First-principles data

According to PBEsol, ScS (scandium monosulphide) (space group P63/mmc, No. 194) has a logarithmically averaged phonon energy ħω_log of 25.0 meV and an electron–phonon coupling constant times mean square phonon energy of 258 meV². According to r²SCAN, Na3PO4 (tribasic sodium phosphate) (space group Cc, No. 9) has a magnetization M of 0.00 μB/atom. According to r2SCAN+rVV10, GaBa3S4Cl (space group I4/mcm, No. 140) has a cell volume per atom of 26.6 Å3/atom. Experimentally, GaBa3S4Cl (Pnma) has a volume of 27.44 Å³/atom (153 K, diffraction). At the linear response in r2SCAN level, TcNb4Sb (space group P3m1, No. 156) shows an e-ph coupling parameter λ from the r²SCAN meta-GGA of 0.59. According to HSE06, Cs2LiScCl6 (space group P-3m1) has a theoretical E_gap of 5.47 eV. According to HSE06+D3, GaSeI (space group R3m, No. 160) has a theoretical Eg^dir of 0.97 eV and a theoretical density of 5.30 g/cc. Experiment gives GaSeI (phase not stated) a density of 4.23 g/cm³. At the HSE06 with spin-orbit coupling level, matlockite-type lead bromofluoride shows a spin splitting at the bottom of the conduction band with the HSE06 hybrid functional of 0.000 meV, a HSE06 band gap including spin-orbit coupling of 3.17 eV, a valence-band-edge spin splitting calculated with HSE06 of 0.000 meV, a Rashba parameter at the conduction band minimum (HSE06) of 0.00 eV Å, a Rashba spin-orbit coupling parameter at the top of the valence band in HSE06 of 0.00 eV Å and an Eg^dir − Eg (HSE06+SOC) of 0.00 eV. According to r2SCAN with the coupling to phonons, Ru4YCaSi4 (space group P4/mmm, No. 123) has an electronic heat capacity coefficient γel (r2SCAN functional) of 14.95 mJ/(mol K²). At the r²SCAN level, Mo3InTe3 (space group P63/m, No. 176) shows a cell volume per atom of 26.2 Å3/atom. According to r2SCAN+rVV10, Tl2PbMo2O8 (space group R-3m) has a magnetization M of 0.00 μB/atom. According to r2SCAN+rVV10, Be2LiF5 (space group C2221, No. 20) has a theoretical density of 2.29 g/cc, an E_hull (compound itself excluded from the hull) of 36 meV per atom and a crystal binding energy relative to isolated atoms of 5.15 eV atom⁻¹. According to HSE06, TlReO4 (thallium(I) perrhenate) (space group I41/amd, No. 141) has a theoretical E_gap of 4.31 eV. At the r2SCAN+rVV10 level, Ni3Ca4C5 (space group C2/m, No. 12) shows a theoretical E_gap of 0.00 eV. According to r²SCAN, TcTh2N3 (space group Immm, No. 71) has an E_form of -1.47 eV atom⁻¹. At the vdW-DF-cx level, rock-salt silver(I) bromide (space group Fm-3m, No. 225) shows a theoretical Eg^dir of 2.55 eV. Experiment gives AgBr (phase not stated) a smallest direct gap of 4.44 eV (4.2 K, exciton peak plus binding energy, optical absorption). At the r2SCAN+rVV10 level, CsYCdSe3 (space group Cmcm) shows a theoretical density of 5.09 g/cc, an E_hull (compound itself excluded from the hull) of -7 meV per atom and a crystal binding energy relative to isolated atoms of 4.04 eV atom⁻¹. When CsYCdSe3 (Cmcm) is measured, the density is 5.114 g/cm³ (orthorhombic, 153 K, calculated from X-ray cell). According to r2SCAN+rVV10, H3BO3 (boracic acid) (space group P-1, No. 2) has a cell volume per atom of 8.6 Å3/atom. In experiments on H3BO3 (P32), the volume is 9.79 Å³/atom (297 K, diffraction). At the HSE06 level, ZnGeAs2 (zinc germanium diarsenide) (space group P-4m2, No. 115) shows an E_form of -0.20 eV atom⁻¹. Experiment gives ZnGeAs2 (I-42d) a formation enthalpy of -73.2 kJ/mol. At the r2SCAN, of the electrons alone, at long wavelengths level, Cs2W2O7 (cesium ditungstate) (space group P-3m1, No. 164) shows a real part of the refractive index of 1.520 and a birefringence δ of 0.048. According to optB86b-vdW, IrSbTe (space group P213, No. 198) has a theoretical E_gap of 0.65 eV. At the G0W0@r2SCAN (with r2SCAN's spin-orbit coupling added) level, double perovskite CaBa2TeO6 shows a theoretical minimum direct band gap (G0W0+SOC) of 6.10 eV and a theoretical direct QP gap minus fundamental QP gap (G_0W_0, SOC included) of 0.00 eV. According to r²SCAN, wurtz-stannite CdLi2GeS4 has an E_form of -1.00 eV atom⁻¹. According to PBEsol, SrPtSb-type PtBaAs has a theoretical density of 8.94 g/cc and a DOS(EF) of 0.64 per eV per atom. At the r²SCAN level, Pt2RbS3 (space group R-3m, No. 166) shows an E_form of -0.82 eV atom⁻¹.